DFT (r2SCAN) run on Cs₂MgSnTe₄ (I-42m, #121) finished: volume per atom = 40.3 Å3/atom
r2SCAN+rVV10 run on Pd₃Pb₂S₂ (I2₁3, #199) finished: volume per atom = 20.6 Å3/atom
r2SCAN+rVV10 run on Zr₂ON₂ (C2/m, #12) finished: volume per atom = 12.1 Å3/atom
DFT (r2SCAN) run on Sr₂LaSi₄ (Immm, #71) finished: volume per atom = 24.8 Å3/atom
DFT (r2SCAN) run on Ca₃SnSe₄ (R-3m, #166) finished: volume per atom = 26.6 Å3/atom
DFT (r2SCAN) run on Cs₂CdSnO₄ (I-4, #82) finished: volume per atom = 21.2 Å3/atom
DFT (r2SCAN) run on Pt3Cu4Zn (Immm) finished: volume per atom = 13.2 Å3/atom
DFT (r2SCAN) run on AuZn₂ (I4/mmm, #139) finished: volume per atom = 15.3 Å3/atom
hybrid DFT (HSE06) run on Sc2(SO4)3 (R-3c) finished: volume per atom = 14.9 Å3/atom; vs experiment: volume = 14.46 Å³/atom (diffraction)
DFT (r2SCAN) run on Ag2ZnSnS4 (I-42m) finished: volume per atom = 22.9 Å3/atom
r2SCAN+rVV10 run on Cs₂RuCl₆ (Fm-3m, #225) finished: volume per atom = 28.8 Å3/atom
DFT (r2SCAN) run on monoclinic BiCrO₃ finished: volume per atom = 11.8 Å3/atom; vs experiment: volume = 11.78 Å³/atom (7 K, diffraction)
DFT (r2SCAN) run on CeMgPd (P-62m, #189) finished: volume per atom = 23.3 Å3/atom; vs experiment: volume = 23.25 Å³/atom (diffraction)
DFT (r2SCAN) run on Ba₃Ge₂N₂ (P2₁/m, #11) finished: volume per atom = 26.0 Å3/atom; vs experiment: volume = 25.83 Å³/atom (diffraction)
r2SCAN+rVV10 run on K2Sb3S6 (C2/m) finished: volume per atom = 27.0 Å3/atom
DFT (r2SCAN) run on MoAlGe (P3₂12, #153) finished: volume per atom = 14.9 Å3/atom
DFT (r2SCAN) run on La₃RuIn (Cmcm, #63) finished: volume per atom = 31.8 Å3/atom
DFT (r2SCAN) run on tapiolite-(Mn) (MnTa₂O₆) finished: volume per atom = 11.8 Å3/atom; vs experiment: MnTa2O6 (Pbcn): volume = 11.71 Å³/atom (diffraction)
DFT (r2SCAN) run on Mg₂NiIn₈ (P4/mmm, #123) finished: volume per atom = 22.8 Å3/atom
DFT (r2SCAN) run on ordered Ga₀.₅Al₀.₅Te (P-6m2, #187) finished: volume per atom = 32.3 Å3/atom
DFT (r2SCAN) run on PbS₂ (Fd-3m, #227) finished: volume per atom = 26.4 Å3/atom
DFT (r2SCAN) run on Cr2Si (I4/mcm), no spin finished: volume per atom = 11.8 Å3/atom
DFT (r2SCAN) run on Sr₂Au₃In₄ (P-62m, #189) finished: volume per atom = 25.2 Å3/atom
DFT (r2SCAN) run on MgGeAs2 (I-42d) finished: volume per atom = 24.7 Å3/atom